Simulation summary

PBE+D3(BJ) predicts that Sb2STe2 in R3m, #160 (biaxial ε∥ = -0.5%, (0001) plane) has a cell parameter a of 4.123 Å, a unit-cell parameter c of 28.84 Å, a D_calc of 6.226 g/cm^3, an average nearest-neighbor distance of 2.895 Å, a shortest Sb–neighbor distance in the first coordination shell of 2.725 Å and a longest center-to-vertex distance in the Sb coordination polyhedron of 3.182 Å. DFT (PBEsol) predicts that TeMoN3F3 in Cm (remark: doubtful) has a cell parameter a of 8.292 Å, a lattice constant b of 9.805 Å, a unit-cell parameter c of 4.376 Å and an average nearest-neighbor distance at the 6-coordinate Te site of 2.595 Å. DFT (PBEsol) predicts that gallium aluminum phosphide (Ga2AlP3) in I-4m2, #119 (biaxial ε∥ = +2%, (110) plane) has a cell parameter a of 3.857 Å, a unit-cell parameter c of 16.66 Å, a D_calc of 3.479 g/cm^3, an average nearest-neighbor distance of 2.375 Å, a shortest P–neighbor distance in the first coordination shell of 2.373 Å and a longest center-to-vertex distance in the P coordination polyhedron of 2.380 Å. DFT (PBEsol) gives a two-dimensional crystal of ordered W0.5Mo0.5Te2 a cell parameter a of 3.494 Å, a lattice constant b of 6.053 Å, an average nearest-neighbor distance of 2.708 Å and a thickness excluding van der Waals radii of 3.618 Å. DFT (PBE) predicts that ordered Ba0.5Sr0.5TaO3 in Amm2, #38 (under an applied pressure of 4 GPa) has a cell parameter a of 7.740 Å, a lattice constant b of 3.163 Å, a unit-cell parameter c of 10.87 Å, a D_calc of 8.519 g/cm^3, an average nearest-neighbor distance of 2.168 Å and a shortest O–neighbor distance in the first coordination shell of 2.008 Å. DFT (PBEsol) predicts that Al2O3 in R-3 (+0.8% biaxial strain in the (0001) plane) has a cell parameter a of 4.871 Å, a unit-cell parameter c of 13.44 Å, a D_calc of 3.678 g/cm^3, an average nearest-neighbor distance of 1.870 Å, a shortest O–neighbor distance in the first coordination shell of 1.854 Å and a longest center-to-vertex distance in the O coordination polyhedron of 2.025 Å. Measurements on unstrained Al2O3 (corundum, R-3c) find a density of 4 g/cm³ (298 K). DFT (PBE) gives Dy3CoBi5 in P63/mcm a cell parameter a of 9.252 Å and a unit-cell parameter c of 6.565 Å. DFT (PBE) predicts that ordered Ta0.25Nb0.75O2 in Pmmm, #47 (biaxial ε∥ = +1%, (010) plane) has a cell parameter a of 2.945 Å, a lattice constant b of 6.990 Å, a unit-cell parameter c of 7.096 Å, a D_calc of 6.681 g/cm^3, an average nearest-neighbor distance of 2.040 Å and a shortest O–neighbor distance in the first coordination shell of 2.020 Å. DFT (PBE) predicts that the Nd-Fe-Pb compound Nd2Fe2Pb in P4/mbm, #127 has a cell parameter a of 7.489 Å and a unit-cell parameter c of 4.141 Å. DFT (PBE) predicts that titanium platinum silicide (TiPtSi) in Pnma, #62 has a cell parameter a of 6.371 Å, a lattice constant b of 3.816 Å, a unit-cell parameter c of 7.395 Å, a D_calc of 10.01 g/cm^3 and an average nearest-neighbor distance of 2.484 Å. In experiments on it, a = 6.336, b = 3.802, c = 7.337 Å (powder XRD, on the paper's own axes). DFT (PBE) predicts that the Ni-Cu-Sn compound Ni3Cu3Sn2 in Pm, #6 has a cell parameter a of 4.559 Å, a lattice constant b of 4.346 Å, a unit-cell parameter c of 5.526 Å, a D_calc of 9.164 g/cm^3, an average nearest-neighbor distance of 2.586 Å and a conventional-cell β of 90.10 degrees. DFT (PBE) gives the Ho-Mn-Co-Al compound Ho6Mn6CoAl16 in Fm-3m, #225 a cell parameter a of 12.59 Å. PBE+U gives FeZrVO6 in C2/m a cell parameter a of 17.32 Å, a lattice constant b of 3.379 Å, a unit-cell parameter c of 10.11 Å and a conventional-cell β of 108.7 degrees. DFT (PBE) gives BiSi2NbO8 in I-4m2, #119 (under uniaxial strain of +0.75% in the [001] direction) a cell parameter a of 6.862 Å, a unit-cell parameter c of 6.055 Å, a D_calc of 5.662 g/cm^3, an average nearest-neighbor distance of 1.749 Å, a shortest O–neighbor distance in the first coordination shell of 1.641 Å and a longest center-to-vertex distance in the O coordination polyhedron of 1.664 Å. rev-vdW-DF2 predicts that manganese bromide (MnBr2) in C2/m, #12 has a cell parameter a of 6.626 Å, a lattice constant b of 3.822 Å, a unit-cell parameter c of 6.209 Å, a D_calc of 4.536 g/cm^3, an average nearest-neighbor distance of 2.673 Å and a conventional-cell β of 90.22 degrees. In experiments on MnBr2 (CdI2 type, P-3m1), the density is 4.385 g/cm³ (298 K, pycnometry in toluene). DFT (PBE) gives AsVTe4 in Cmmm, #65 (under an applied pressure of 0.5 GPa) a cell parameter a of 9.210 Å, a lattice constant b of 9.259 Å, a unit-cell parameter c of 4.169 Å, a D_calc of 5.943 g/cm^3 and an average nearest-neighbor distance of 2.707 Å.